Simulation summary

With WC, we obtain for CdZn3S3Se in Pm, #6 (ε_biax = +1.5% in the (001) plane) a calculated smallest valence-to-conduction band gap at the same k-point of 1.400 eV.
With LAK, we obtain for Ga4PN3 in P-43m, #215 a calculated smallest valence-to-conduction band gap at the same k-point of 0.432 eV.
Calculations on marcasite-type RuSb2 (ε_biax = +1% in the (001) plane) with TPSS (remark: doubtful: the gap is so narrow that the bands may be crossed or inverted) yield a calculated smallest valence-to-conduction band gap at the same k-point of 0.494 eV. As measured, unstrained RuSb2 (orthorhombic marcasite-type, Pnnm) has a smallest direct gap of 0.79 eV (single crystal, along c, infrared reflectivity).
Calculations on GeSiO4 in Pmn21 with PBE0@PBE yield a calculated smallest valence-to-conduction band gap at the same k-point of 5.626 eV.
With hybrid DFT (HSE06), we obtain for Na6Se2O8FCl in Fm-3m (on the lattice of Na6S2O8FCl) a calculated smallest valence-to-conduction band gap at the same k-point of 6.104 eV.
Calculations on InBiS2 in P3m1, #156 with vdW-DF-cx yield a calculated smallest valence-to-conduction band gap at the same k-point of 1.675 eV.
With PW91, we obtain for a two-dimensional structure of SnBiSbTe4 a calculated smallest valence-to-conduction band gap at the same k-point of 0.843 eV.
Calculations on zinc blende ZnSe in F-43m, #216 (at 3 gigapascals) with GW (G0W0 from PBE) yield a calculated smallest valence-to-conduction band gap at the same k-point of 2.334 eV. As measured, ZnSe (F-43m) at ambient pressure has a band gap of 2.58 eV (298 K).
With SCAN, we obtain for hexagonal BN (-0.8% axial strain in the [11-20] direction) a calculated smallest valence-to-conduction band gap at the same k-point of 4.054 eV. Experimentally, BN (hexagonal layered, P63/mmc) has a smallest direct gap of 6.36 eV (film, 300 K, photocurrent excitation spectroscopy).
With hybrid DFT (HSE06), we obtain for InAlAsSb in Pmm2, #25 (ε_biax = -1% in the (001) plane) a calculated smallest valence-to-conduction band gap at the same k-point of 0.593 eV.
With HSE06@PBE, we obtain for Y2SSe2 in P-6m2 (+2% biaxial strain in the (0001) plane) a calculated smallest valence-to-conduction band gap at the same k-point of 2.566 eV.
Calculations on Ge2Si in C2/m, #12 (at 8 gigapascals) with DFT (PBEsol) yield a calculated smallest valence-to-conduction band gap at the same k-point of 0.921 eV.
With DFT (PBEsol), we obtain for ZrTi3O8 in Cm (+2% uniaxial strain along [100]) a calculated smallest valence-to-conduction band gap at the same k-point of 2.614 eV.
Calculations on SnSi3O8 in R3m (on the lattice of GeSi3O8) with hybrid DFT (HSE06) yield a calculated smallest valence-to-conduction band gap at the same k-point of 5.641 eV.
With HSEsol, we obtain for In5GaN6 in P31m, #157 a calculated smallest valence-to-conduction band gap at the same k-point of 0.908 eV.
Calculations on Ga5AlN6 in P3m1, #156 with LAK yield a calculated smallest valence-to-conduction band gap at the same k-point of 2.607 eV.
Calculations on Hf3ZrO8 in P-42m, #111 with revPBE yield a calculated smallest valence-to-conduction band gap at the same k-point of 4.566 eV.
With DFT (r2SCAN), we obtain for Sr2TiSnO6 in P4/mmm (at 2 GPa) a calculated smallest valence-to-conduction band gap at the same k-point of 3.470 eV.
Calculations on SnGeSiS6 in P2, #3 with HSE06@PBE yield a calculated smallest valence-to-conduction band gap at the same k-point of 2.110 eV.
With DFT (r2SCAN), we obtain for wurtzite CuCl in P63mc (+3% biaxial strain in the (0001) plane) a calculated smallest valence-to-conduction band gap at the same k-point of 1.004 eV. When unstrained CuCl (zincblende, F-43m) is measured, the band gap is 3.4 eV.
With PBEsol+D3(BJ), we obtain for InGaPAs in Pmn2_1, #31 (ε_biax = +1% in the (001) plane) a calculated smallest valence-to-conduction band gap at the same k-point of 0.189 eV.
Calculations on Zn2SnGeO6 in R3, #146 with HSE06@PBE yield a calculated smallest valence-to-conduction band gap at the same k-point of 3.515 eV.
With HSE06@PBE, we obtain for Ge4S2SeTe in Pm (-2% biaxial strain in the (001) plane) a calculated smallest valence-to-conduction band gap at the same k-point of 1.012 eV.
Calculations on BaAl2ZrO6 in R32 (at 4 GPa) with GLLB-SC yield a calculated smallest valence-to-conduction band gap at the same k-point of 5.589 eV.